Computed values

Experiment gives undoped Sr2SnO4 (Cmce) an optical gap of 4.6 eV (roughly, at an unstated temperature, by optical absorption).
Task: estimate the PBEsol result for In substituting for Sn in Sr2SnO4 (Cmce) (1 in 4).
Answer: calculated largest spacing between adjacent energy levels near the Fermi level 2.947 eV and calculated ε(lowest unoccupied) − ε(highest occupied) 0.000 eV

In experiments on undoped AgAlO2 (3-layer polytype, R-3m), the band gap is 3.2 eV (powder, diffuse reflectance).
Task: estimate the HSE06 result for Ga substituting for Al in delafossite AgAlO2 (R-3m) (1 in 7).
Answer: calculated largest spacing between adjacent energy levels near the Fermi level 2.707 eV and calculated ε(lowest unoccupied) − ε(highest occupied) 2.707 eV

Q: What does OFR2 give for the point defect Pb_In in SnInSb (P3m1, #156) (1 in every 9 substituted) (remark: doubtful: it includes the strain energy of another functional's geometry)?
A: The substitutional energy is 0.27 eV.

Q: What does HSE06 give for the point defect Zr_Nb (site 2 of 2) in Nb₃Hf₂C₅ (C2/m, #12) (1 in every 9 substituted)?
A: The substitutional energy is -0.63 eV.

Task: estimate the PET-OMAD-S (machine-learned potential) result for V₄Ca₃Sr₃O₁₄ (Cmmm, #65).
Answer: volume per atom 11.6 Å3/atom

Task: estimate the PBEsol result for the point defect Vac_S (q = 0) in YLaSeS (R3m, #160) (calculated in a cell of 28 atoms).
Answer: average DOS within approximately ±0.4 eV of the Fermi level 0.525 states/eV per atom

Q: What does HSE06 give for the point defect Vac_In (q = 0) (site 4 of 6) in AlIn₆P₃As₄ (Cm, #8) (calculated in a cell of 42 atoms) (remark: doubtful: the cells may differ in a second way, such as a distortion that only some of them made, so their differences needn't come from the stated change)?
A: The average DOS within approximately ±0.4 eV of the Fermi level is 0.362 states/eV per atom.

Task: estimate the rev-vdW-DF2 result for a two-dimensional (2D) nanosheet of ZnPbSe₂ (P6₃mc, #186) (3 monolayers).
Answer: average nearest-neighbor distance ⟨d_NN⟩ 2.583 Å, thickness d from the bottommost to the topmost atom 20.54 Å and mean layer spacing 7.825 Å

Task: estimate the rev-vdW-DF2 result for the point defect Zr_Ti in TiHfGe₄ (C2/m, #12) (1 in every 6 substituted) (remark: doubtful: it includes the strain energy of another functional's geometry).
Answer: substitutional energy -0.39 eV

Q: What does r²SCAN+SOC give for the point defect Sb_Sn in SnGa₃Ba₂ (Pmm2, #25) (1 in every 4 substituted)?
A: The average DOS within approximately ±0.4 eV of the Fermi level is 0.421 states/eV per atom.

Q: What does r²SCAN+rVV10 give for the point defect Fe_Ge in ScGeNbO₆ (P4₂nm, #102) (12.5% Fe doping)?
A: The net magnetic moment of the simulation cell (spin only) is 4 Bohr magnetons and the largest on-site spin moment is 3.246 Bohr magnetons.

Task: estimate the HSE12s result for a two-dimensional (2D) nanosheet of Sn₂TeS₆ (P3̄1m, #162) (1L).
Answer: E_vac − E_VBM 6.53 eV